Computed values

NaLiNb2S4 (P-3m1) was studied in DFT-PBEsol, where its formation energy from the elements equals -1.37 eV/atom.

Within DFT (LDA), trigonal Ba2SrS3 (P-3m1) is found to have a me* of 0.40 m₀.

trigonal barium disilicide ((11-20) in-plane biaxial strain of -0.75%) was studied in DFT (r2SCAN), where its near-Fermi-level density of states (DOS, window half-width ≈ 0.2 eV) equals 0.296 states/eV per atom, its average electron speed at the Fermi level equals 5.784 10⁵ m/s, its strain energy equals 1.074 meV per atom and its ⟨σ∥⟩ (tension positive) equals -0.854 GPa.

hexagonal Ti5Al4 (P6_3/mcm) (in the Zr5Al4 lattice) was studied in HSEsol (remark: doubtful), where its magnetic moment equals 0.42 μB/atom.

Cd2Hg2Se3S (Pm) was studied in DFT-PBEsol, where its GH equals 14.79 GPa, its E_VRH equals 40.65 GPa, its Poisson's ratio (Voigt–Reuss–Hill average) equals 0.374, its polycrystalline longitudinal sound velocity equals 3.310 km/s, its transverse wave speed cT in a polycrystalline solid equals 1.486 km/s and its elastic Debye temperature θD equals 164.9 K.

Within DFT (r2SCAN), In2Al7 (P-31m) is found to have a near-Fermi-level density of states (DOS, window half-width ≈ 0.2 eV) of 0.351 states/eV per atom.

Within GFN1-xTB (tight binding), hexagonal tungsten diselenide (P-6m2) ((0001) in-plane biaxial strain of +3%) (remark: doubtful: it relaxed to a cell whose proportions differ from the given one's by over 8%) is found to have a calculated VBM–CBM gap of 1.19 eV. When unstrained WSe2 (2H) is measured, the band gap is 1.2 eV (indirect, bulk, approximate).

cubic SrHfSn2O6 (F-43m) was studied in hybrid DFT (HSE06), where its formation energy from the elements equals -2.32 eV/atom.

SnZn3 (Pm-3m) was studied in OFR2, where its formation energy from the elements equals 0.18 eV/atom.

tetragonal SnCd2S2Se (I4mm) (+1.5% equibiaxial strain in (110), other strain components zero) was studied in DFT (r2SCAN), where its near-Fermi-level density of states (DOS, window half-width ≈ 0.2 eV) equals 0.121 states/eV per atom, its strain energy equals 4.077 meV per atom and its ⟨σ∥⟩ (tension positive) equals 2.070 GPa.

Within DFT (LDA), triclinic Ti9O17 (P-1) is found to have a near-Fermi-level density of states (DOS, window half-width ≈ 0.4 eV) of 0.512 states/eV per atom.

Np3Se4 (I-43d) was studied in DFT (r2SCAN), where its calculated VBM–CBM gap equals 0.00 eV.

trigonal CsHgScF6 (P312) was studied in DFT-PBEsol, where its atomic volume equals 20.7 Å^3/atom.

Within r²SCAN+SOC, Cu2Ag (I4/mmm) (on the lattice of Pd2Ag) is found to have a near-Fermi-level density of states (DOS, window half-width ≈ 0.2 eV) of 0.313 states/eV per atom.

Within DFT-PBEsol, trigonal MgCu2Zn3O6 (P31m) is found to have a magnetic moment of 0.16 μB/atom.

Within r²SCAN0, CaH2 (Fm-3m) is found to have a calculated direct gap Eg,dir of 5.258 eV.

rhombohedral ordered CdSe0.8Te0.2 (R3m) was studied in hybrid DFT (HSE06), where its calculated direct gap Eg,dir equals 0.908 eV. In experiments on CdSe0.8Te0.2 (alloy, P63mc), the band gap is 1.56 eV (film, optical absorption).

monoclinic Ta3NbO5 (Cm) was studied in vdW-DF-cx (remark: doubtful: it includes the strain energy of another functional's geometry), where its formation energy from the elements equals -2.16 eV/atom.

Within SCAN+rVV10, tetragonal NbRu2Cu (P4/mmm) (in the NbRu2Pt lattice) is found to have a near-Fermi-level density of states (DOS, window half-width ≈ 0.2 eV) of 0.871 states/eV per atom and an average electron speed at the Fermi level of 3.669 10⁵ m/s.

Within DFT (LDA), monoclinic perfluoropentacene (C2/m) (at p = 2 GPa) is found to have an atomic volume of 10.2 Å^3/atom. When C22F14 (C2/m) at ambient pressure is measured, the volume is 12.50 Å³/atom (diffraction).

Within DFT (r2SCAN), Ga4AlAsN6 (R3) (remark: doubtful: the cell is unstable against strain in DFT) is found to have an elastic stiffness constant C11 of 225.4 GPa, an elastic stiffness constant C12 of 219.3 GPa, an elastic stiffness constant C13 of 93.57 GPa, an elastic stiffness constant C33 of 312.5 GPa and an elastic stiffness constant C44 of 47.38 GPa.

Within DFT (r2SCAN), hexagonal IrCo11 (P-62m) is found to have a near-Fermi-level density of states (DOS, window half-width ≈ 0.4 eV) of 0.848 states/eV per atom, an electron spin polarization in an energy window around EF of -65.87 % and a largest local spin magnetic moment μ_spin of 1.829 μ_B.

hexagonal Au2Pb3 (P6_3/mmc) was studied in DFT-PBEsol (remark: without LO-TO splitting), where its ω_max(Γ) equals 112 1/cm.

trigonal CoPt2In3 (P-3m1) was studied in PET-OMat-S (machine-learned potential), where its formation energy from the elements equals -0.20 eV/atom.